First-principles data

We ran SevenNet-l3i5 (machine-learned potential) on MgHg2ZnSe4 (C2, #5) and found that its mean atomic volume is 28.0 Å³/atom.

We ran PBE on NaCuH2S2 (Pccm, #49) (-0.5% biaxial strain in the (010) plane) and found that its mean atomic volume is 17.0 Å³/atom.

We ran SevenNet-l3i5+D3(BJ) (machine-learned potential) on Zn2HfGeO6 (R3, #146) (at 4 GPa) and found that its mean atomic volume is 10.5 Å³/atom.

When ruthenium diselenide (Pa-3, #205) is calculated with LDA, the mean atomic volume is 16.9 Å³/atom. Experiment gives RuSe2 (Pa-3) a volume of 17.42 Å³/atom (diffraction).

When SrAl2HfO6 (R32) (at 12 GPa) is calculated with PET-MAD-S 1.6 (machine-learned potential), the mean atomic volume is 9.6 Å³/atom.

When cubic boron phosphide is calculated with SCAN, the mean atomic volume is 11.6 Å³/atom. When it is measured, the volume is 11.68 Å³/atom (diffraction).

When HfMoN2 (P-6m2, #187) is calculated with PET-OMat-S (machine-learned potential), the mean atomic volume is 10.9 Å³/atom.

We ran PET-OMAD-S (machine-learned potential) on CdHgSeTe (P3m1, #156) (-1.5% uniaxial strain along [0001]) and found that its mean atomic volume is 31.2 Å³/atom.

When HfW4C5 (P-6m2, #187) is calculated with PBE, the mean atomic volume is 10.8 Å³/atom.

When aluminum niobate (I4_1/a, #88) is calculated with PBE, the mean atomic volume is 9.9 Å³/atom.

We ran PBEsol on rock-salt lithium chloride (+2.4% biaxial strain in the (110) plane) and found that its mean atomic volume is 16.8 Å³/atom. In experiments on unstrained LiCl (Fm-3m), the volume is 17.00 Å³/atom (diffraction).

We ran CHGNet 0.3.0 (machine-learned potential) on NaLiSO (P3m1, #156) (at 10 GPa) and found that its mean atomic volume is 13.1 Å³/atom.

When delafossite PdCoO2 (R-3m) is calculated with LAK, the mean atomic volume is 10.9 Å³/atom.

We ran PET-MAD-S 1.6 (machine-learned potential) on Ga2AlN3 (P3m1, #156) and found that its mean atomic volume is 11.1 Å³/atom.

When InF3 (R-3c) is calculated with PBEsol, the mean atomic volume is 15.0 Å³/atom. When InF3 (R-3c) is measured, the volume is 15.19 Å³/atom (diffraction).

We ran LDA on lead (Fm-3m, #225) and found that its mean atomic volume is 28.9 Å³/atom. As measured, it has a volume of 30.32 Å³/atom (diffraction).

When Au5Hg (P3m1, #156) is calculated with PBE, the mean atomic volume is 18.7 Å³/atom.

We ran MACE-MPA-0 (machine-learned potential) on PbTi2ZrO6 (I-42m, #121) and found that its mean atomic volume is 11.9 Å³/atom.

We ran r2SCAN+D3(BJ) on copper(II) sulfide (Pmmn, #59) and found that its mean atomic volume is 15.6 Å³/atom. Experiment gives CuS (P63/mmc) a volume of 16.82 Å³/atom (55 K, diffraction).

We ran PET-OMAD-S (machine-learned potential) on AlB2-type scandium diboride and found that its mean atomic volume is 9.8 Å³/atom. Experimentally, it has a volume of 10.08 Å³/atom (diffraction).

We ran PBE+D3(BJ) on TaPt3Se8 (P2/m, #10) and found that its mean atomic volume is 21.1 Å³/atom.

We ran PBE on VSi (Cmmm, #65) and found that its mean atomic volume is 13.0 Å³/atom.

We ran PBEsol on ZrTi3O8 (P2/m) (-3% biaxial strain in the (010) plane) and found that its mean atomic volume is 10.5 Å³/atom.

We ran PBE on K6IrCrF12 (R-3m, #166) and found that its mean atomic volume is 17.9 Å³/atom.

When In4Ga4SSe7 (P3m1) (at 4 GPa) is calculated with PBE+D3(BJ), the mean atomic volume is 23.9 Å³/atom.

We ran rigid-ion Morse (force field) on GeSi3O8 (Fmm2) and found that its mean atomic volume is 18.6 Å³/atom.

We ran PBE on BaSrZr2O6 (P4/mmm) (P4/mmm order with 33% unlike pairs) (remark: doubtful: the cells may differ in a second way, such as a distortion that only some of them made, so their differences needn't come from the stated change) and found that its mean atomic volume is 14.9 Å³/atom.

We ran PBE on niobium dioxide (I4_1/amd, #141) and found that its mean atomic volume is 12.0 Å³/atom. In experiments on NbO2 (I41/a), the volume is 11.71 Å³/atom (diffraction).

We ran MACE-MPA-0 (machine-learned potential) on hexagonal barium titanate (-1% biaxial strain in the (0001) plane) and found that its mean atomic volume is 13.4 Å³/atom. As measured, unstrained BaTiO3 (P63/mmc) has a volume of 13.21 Å³/atom (296 K, diffraction).

When Ni4AuCuSn2 (R-3m) (+3% biaxial strain in the (0001) plane) is calculated with PET-OMat-S (machine-learned potential), the mean atomic volume is 14.6 Å³/atom.

When TaGeSi (I4mm, #107) is calculated with r2SCAN, the mean atomic volume is 15.3 Å³/atom.

When Cs2LiCr3F12 (R-3m) is calculated with PBE+U, the mean atomic volume is 16.0 Å³/atom.